DFT results

compound & symmetry & system & method & remark & result & experiment \\
\hline
BiTeCl & P63mc & +1.6% biaxial strain in the (0001) plane & PBE+D3(BJ) & doubtful & mean electronic dielectric constant ε∞ 9.565; directionally averaged long-wavelength refractive index 3.093 & - \\
O2Rb2Sn & P2_12_12_1 & -0.5% (001) biaxial strain & PET-OMat-S+D3(BJ) (machine-learned potential) & - & lowest optical phonon frequency at Γ (imaginary shown as negative) 39.14 cm⁻¹ & - \\
C3Ge2 & R-3m & - & r2SCAN meta-GGA & - & average volume per atom 10.7 Å^3/atom & - \\
antiperovskite Sr3SnO & Pm-3m & - & DFT (PBE) & - & formation enthalpy -1.51 eV/atom & - \\
Au7InO4 & C2/m & +3% equibiaxial strain in (100), other strain components zero & TPSS & doubtful & hole conductivity effective mass (directional harmonic mean) 0.300 mₑ & - \\
Al3AsPSb & P3m1 & - & DFT (PBE) & - & formation enthalpy -0.37 eV/atom & - \\
Bi2O8Sr3 & R-3m & - & WC & - & calculated smallest valence-to-conduction band gap at the same k-point 0.811 eV & - \\
NbP & Pnma & on the lattice of WP & DFT (PBEsol) & - & density of electronic states g(E) within roughly 0.2 eV on either side of the Fermi level 0.327 states/eV per atom & - \\
AlCoPtTi & Pmmm & - & MACE-MPA-0 (machine-learned potential) & - & average volume per atom 13.9 Å^3/atom & - \\
AlLaNbO6Pb & F-43m & -4.5% (001) biaxial strain & r2SCAN meta-GGA & - & density of electronic states g(E) within roughly 0.2 eV on either side of the Fermi level 0.434 states/eV per atom; strain energy 54.02 meV/atom; mean in-plane stress σ∥ (positive = tensile) -18.11 GPa & - \\
anti-K2NiF4-type OP2Sr4 & - & +4.5% equibiaxial strain in (001), other strain components zero & PBE+D3 & - & hole conductivity effective mass (directional harmonic mean) 0.450 mₑ; strain energy 37.54 meV/atom; mean in-plane stress σ∥ (positive = tensile) 4.500 GPa & - \\
AsHgK2 & P6_3/mmc & +2% equibiaxial strain in (10-10), other strain components zero & PET-MAD-S 1.6 (machine-learned potential) & - & strain energy 2.999 meV/atom; mean in-plane stress σ∥ (positive = tensile) 0.708 GPa & - \\
BaCo2Mn2O8 & C2/m & - & PBE+U & - & magnetic moment 0.00 μB per atom & - \\
SnO & - & sheet, +1% biaxial strain in its plane & HSE06 hybrid DFT & - & calculated bandgap energy 3.22 eV & - \\
CuPt-type GaAs0.5Sb0.5 & - & - & PET-OMat-S (machine-learned potential) & - & formation enthalpy -0.21 eV/atom & - \\
MgO & F-43m & - & DFT-LDA & - & average volume per atom 11.8 Å^3/atom & MgO (Fm-3m): volume = 9.35 Å³/atom (300 K, diffraction) \\
CuIn4Ni & I422 & constrained to the AgCuIn4 lattice & DFT (PBE) & doubtful: the k-mesh, or the interpolation on it, may be too coarse & density of electronic states g(E) within roughly 0.2 eV on either side of the Fermi level 0.498 states/eV per atom & - \\
KLaO6Sn2 & P4/mmm & - & CHGNet 0.3.0 (machine-learned potential) & - & average volume per atom 13.9 Å^3/atom & - \\
Zr4CN3 & Pm-3m & - & DFT (PBE) & - & density of electronic states g(E) within roughly 0.2 eV on either side of the Fermi level 0.298 states/eV per atom & - \\
C40 Si2V & - & - & DFT (PBEsol) & - & density of electronic states g(E) within roughly 0.2 eV on either side of the Fermi level 0.581 states/eV per atom & - \\
BiCuOS & P4/nmm & - & DFT-LDA & - & effective mass of electrons 0.24 mₑ & - \\
AuMnZr & C2/m & - & DFT (PBEsol) & - & density of electronic states g(E) within roughly 0.2 eV on either side of the Fermi level 0.806 states/eV per atom; spin polarisation in the vicinity of the Fermi level 3.08 %; maximum local spin moment 3.083 μ_B & - \\
Ni4Ti3 & R-3 & +1.12% shear, axes [11-20] and [1-100] & DFT-LDA & - & density of electronic states g(E) within roughly 0.4 eV on either side of the Fermi level 0.902 states/eV per atom & - \\
As3B3GaSb & Ima2 & - & PBE+D3(BJ) & doubtful: the gap is so narrow that the bands may be inverted & hole conductivity effective mass (directional harmonic mean) 0.192 mₑ & - \\
Bi2GaTl & P4/mmm & +2% (001) biaxial strain & optB86b-vdW & doubtful & density of electronic states g(E) within roughly 0.2 eV on either side of the Fermi level 0.437 states/eV per atom; ⟨vF⟩ 6.071 10⁵ m/s & - \\
AgCsF2 & R-3m & - & DFT-LDA & - & average volume per atom 17.7 Å^3/atom & - \\
O4Sn3Zn & P4mm & under 2 GPa & DFT-LDA & - & hole conductivity effective mass (directional harmonic mean) 0.979 mₑ & - \\
CdGeN2 & P3m1 & on the lattice of ZnGeN2 & DFT (PBE) & - & calculated bandgap energy 0.00 eV & - \\
CZr3 & P6_322 & - & SevenNet-0 (machine-learned potential) & - & average volume per atom 19.2 Å^3/atom & - \\
Al2LuO6Y & P2_1/c & - & HSE03 & - & calculated bandgap energy 4.29 eV & - \\
MoReSSe3 & P3m1 & under 2 GPa & PBE+D3(BJ) & - & length of lattice vector a 3.212 Å; length of lattice vector c 12.24 Å; volumetric mass density 8.366 g cm⁻³; mean nearest-neighbor separation 2.472 Å; shortest Re–neighbor distance in the first coordination shell 2.367 Å; maximum first-shell Re–neighbour separation r_max 2.560 Å & - \\
AlCHfW & P-6m2 & under 4 GPa & DFT (PBE) & - & calculated bandgap energy 0.00 eV & - \\